MAX-phase AlNTi₂, Hᵢ defect
functional: r²SCAN
binding energy of a single interstitial H atom: -0.02 eV
effective volume of one added hydrogen atom: 1.4 Å3
M_tot(host cell + one H atom) − M_tot(host cell): 0.00 Bohr magnetons

Co3Pt4 (space group I4/mmm)
functional: r²SCAN
minimum swap energy ΔE_swap over pairs of unlike atoms: -0.03 eV

orthorhombic AuLaO₃ (space group No. 57)
functional: GGA-PBEsol
theoretical density: 8.61 g cm⁻³
formation energy with respect to competing phases: -55 meV per atom

CaAl2Sb2O7 (space group R-3c)
functional: HSE06
magnetic moment per atom: 0.00 μB/atom

trigonal Ge₂O₆Zr (space group No. 162)
functional: LDA
bulk modulus: 239 GPa

beta-Al₂O₅Ti
functional: r²SCAN
average volume per atom: 10.2 Å³ per atom

monoclinic Cu₂ScTe₄Y (space group No. 10)
functional: r2SCAN+rVV10
shear elastic modulus: 26 GPa
tensile modulus: 66 GPa

orthorhombic Rh₃Sn₅Y₂ (space group No. 36)
functional: r²SCAN
average volume per atom: 21.0 Å³ per atom
expt.: volume = 20.57 Å³/atom (diffraction)

triclinic Cd₈Hg₇PtS₈Se₈ (space group No. 1)
functional: r2SCAN+rVV10
bulk modulus: 56 GPa

SbAs3Te6 (space group P21/m), interstitial Co
functional: r2SCAN+rVV10, against HSE06's band edges
donor depth below Ec: 0.10 eV
acceptor ionisation energy (EA − EV): 0.56 eV
deepest defect transition level, from the nearer of the VBM and CBM: 0.12 eV

rhombohedral B₂GaO₆Sc (space group No. 148)
functional: HSE06
theoretical Eg^dir: 6.68 eV
theoretical density: 4.16 g cm⁻³
formation energy with respect to competing phases: 3 meV per atom

cubic Al₃MnNi₄ (110) surface (space group No. 229)
functional: r²SCAN
specific surface energy: 1.80 J m⁻²